Calculated properties

Within vdW-DF-cx, VWSi₄ in Cmmm is found to have an electronic density of states near the Fermi level (within about 0.2 eV) of 0.328 states/eV per atom.
a (010)-oriented Ta₄WC₅ surface in Immm (4.4 Å thick layer) was studied in PBEsol, where its E_surf equals 1.87 J/m².
V_Cl⁰ (7-fold site) in ordered Cs₀.₅K₀.₅Cl in P2₁/m (32-atom simulation cell, with respect to the elemental phases) was studied in PBE+D3(BJ) (remark: doubtful: it includes the strain energy of another functional's geometry), where its formation energy E_f equals 4.70 eV.
The (100) surface of YScInN3 in Imm2 (8.4 Å film) was studied in r2SCAN, where its E_vac − E_F equals 3.69 eV.
Within PBE, a (112̄0)-oriented ordered Ga₀.₂₅In₀.₇₅As surface in R3m (6.5 Å thick layer) is found to have a nearest-neighbor distance averaged over all atoms of 2.595 Å, a slab thickness d between the centres of the outermost atoms of 4.915 Å and a separation of the closest pair of atoms of 2.456 Å.
Within PET-MAD-S 1.6+D3(BJ) (machine-learned potential), chalcopyrite CuAlS2 in I-42d is found to have a V/N of 18.1 Å³/atom. In the lab, CuAlS2 (I-42d) shows a volume of 18.57 Å³/atom (diffraction).
S substituting for N (next to 3 Hf and 3 Zr) in HfZr2CN2 in P3m1 (25% S) was studied in r2SCAN, where its cell length a equals 3.303 Å, its c lattice constant equals 8.366 Å, its mean distance between the dopant and its 6 nearest neighbours equals 2.668 Å and its lattice volume change on a per-atom basis equals 7.810 %.
A 2D sheet of MoSeTe in P3̄m1 (thickness 1 layer) was studied in HSE06@PBE, where its calculated bandgap equals 1.83 eV.